Simulation summary

Crystal  Space group  Case  experiment  Theory  Remark  Result
CoIrO6Pb3  #167  -  -  PBE+U  -  V/N 14.9 Å3/atom
AlCuGa  #69  +3% biaxial strain in the (001) plane, other dimensions held  -  PBEsol  -  average distance from each atom to its closest neighbor 2.580 Å; minimum distance from Ga to its nearest neighbors 2.641 Å; maximum distance from Ga to its first-shell neighbors 3.267 Å
NbTiS4  P-6m2  -  -  PBE+D3(BJ)  without LO-TO splitting  ω_max(Γ) 397 cm-1
P3Rb2  #69  -  -  HSE06  -  computed lowest direct bandgap 1.376 eV
delafossite CuInO2  R-3m  -1% uniaxial strain along [0001]  -  PET-OMat-S+D3(BJ) (machine-learned potential)  -  lowest zone-centre optic mode frequency (negative when imaginary) 127.1 cm-1
MoSe2TaTe2  #187  -  -  rev-vdW-DF2  -  V/N 23.6 Å3/atom
RuTi  #221  on the lattice of TiCo  -  PBE  -  average distance from each atom to its closest neighbor 2.582 Å; average distance from the Ru site to its 8 nearest neighbors 2.582 Å
Si3Sr5  #140  -  formation enthalpy -350 kJ/mol (powder, 298 K, Knudsen effusion mass spectrometry and weight loss)  PBE  -  formation energy per atom -0.40 eV per atom
Cr5Ni4Pt  #123  -  -  PBEsol  -  electronic DOS in a window of about ±0.2 eV centered on the Fermi energy 1.350 states/eV per atom; spin polarization near EF 16.14 %; largest single-site spin moment (m_max) 0.341 Bohr magnetons
Mo7W  #10  -  -  PBEsol  -  cell parameter a 2.714 Å; b 8.858 Å; lattice constant c 5.192 Å; mass density 11.56 g/cm3; average distance from each atom to its closest neighbor 2.709 Å; β (conventional cell) 100.0 °
MoS6Sr2Ti  #87  -  -  PBE  -  mass density 3.985 g/cm3; average distance from each atom to its closest neighbor 2.532 Å; cell parameter a 6.542 Å; lattice constant c 9.958 Å; average distance from the Mo site to its 6 nearest neighbors 2.422 Å
Co3Cu3FeMo  #115  -  -  PBE  -  electronic DOS in a window of about ±0.2 eV centered on the Fermi energy 1.013 states/eV per atom; spin polarization near EF -29.28 %; largest single-site spin moment (m_max) 2.738 Bohr magnetons
SnPtTe4  P2/m  -  -  LDA (VWN)  -  electronic DOS in a window of about ±0.2 eV centered on the Fermi energy 0.381 states/eV per atom
CuO2Sn  #99  -  -  LDA+SOC  -  V/N 14.3 Å3/atom
GeNi2Si  #31  -0.75% uniaxial strain along [001]  -  PBEsol  -  electronic DOS in a window of about ±0.2 eV centered on the Fermi energy 0.281 states/eV per atom; strain energy Es 0.223 meV per atom; applied uniaxial stress (σ > 0 for tension) -0.913 GPa
magnesium acetylide  #15  -  -  GW (G0W0 from PBEsol)  -  computed E_gap 4.47 eV
CoMnTe2  #164  -  -  RPBE  -  V/N 22.2 Å3/atom
Eu7TaSi4  Pmn21  -  -  PBE+U  -  cell parameter a 9.811 Å; b 8.931 Å; lattice constant c 7.892 Å
TaTiC2  P4/mmm  at 5 GPa  -  WC  -  electronic DOS in a window of about ±0.2 eV centered on the Fermi energy 0.290 states/eV per atom; Fermi velocity averaged over the Fermi surface 7.060 10⁵ m/s
Ru3Ni  P-6m2  -  -  PBE  -  electronic DOS in a window of about ±0.2 eV centered on the Fermi energy 1.016 states/eV per atom; Fermi velocity averaged over the Fermi surface 4.039 10⁵ m/s; isotropic shear modulus μ (Hill approximation) 142.8 GPa; VRH-averaged elastic modulus E 365.0 GPa; single-crystal elastic constant C11 495.3 GPa; single-crystal elastic constant C12 174.9 GPa
C2SiTi  #156  -0.5% biaxial strain in the (11-20) plane  -  MACE-MPA-0+D3(BJ) (machine-learned potential)  -  V/N 11.4 Å3/atom
HT-clinoenstatite magnesium metasilicate  -  +1% uniaxial strain along [010]  unstrained MgSiO3 (enstatite, Pbca): band gap 8.8 eV (300 K, normal-incidence specular reflectance)  PBEsol  -  computed E_gap 4.55 eV
AlAs2Ga5P4  #156  -  -  PET-OMat-S (machine-learned potential)  -  V/N 22.2 Å3/atom
SnGeO4  P21/c  -  -  HSE06@PBE  -  computed E_gap 2.44 eV
Ca2GeHg3  #166  +3% uniaxial strain along [11-20], other dimensions held  -  PBE  -  computed E_gap 0.00 eV
C3MoSi2  #156  -  -  r2SCAN  -  mass density 4.653 g/cm3; average distance from each atom to its closest neighbor 1.912 Å; cell parameter a 3.098 Å; lattice constant c 16.16 Å; average distance from the Mo site to its 4 nearest neighbors 2.046 Å
Cu2CaSiTe4  I-42m  -  -  PET-OMAD-S (machine-learned potential)  without LO-TO splitting  ω_max(Γ) 356 cm-1
BaHfO6SnSr  #216  -  -  PBE  -  computed E_gap 4.10 eV
InLa2O6Sc  #14  +1.12% shear strain between [010] and [001]  -  PBE  -  average distance from each atom to its closest neighbor 2.191 Å; minimum distance from La to its nearest neighbors 2.381 Å; maximum distance from La to its first-shell neighbors 3.038 Å
HfO6Sn2Ti  #25  on the lattice of Pb2HfTiO6  -  PBE  -  average distance from each atom to its closest neighbor 2.021 Å; average distance from the Sn site to its 8 nearest neighbors 2.681 Å
MgO5Zn4  #119  -  -  LAK  -  me* 0.25 m_e
PdPtRu2Si2  #187  -  -  MACE-MPA-0 (machine-learned potential)  -  formation energy per atom -0.32 eV per atom